Mg₂ScWS₃O₃ in P1 by HISS => calculated band gap 0.00 eV
In₂S₂Se in Imm2 by mBJ => calculated band gap 1.21 eV
GaB2As3 in Imm2 by r2SCAN+D4 => calculated band gap 0.77 eV
monoclinic wolframite-type copper(II) tungstate, +2% biaxial strain in the (010) plane by HSE06 (remark: not the ground state) => calculated band gap 3.06 eV [experiment: unstrained CuWO4 (triclinic, wolframite-related, P-1): band gap 2.3 eV (300 K, optical absorption)]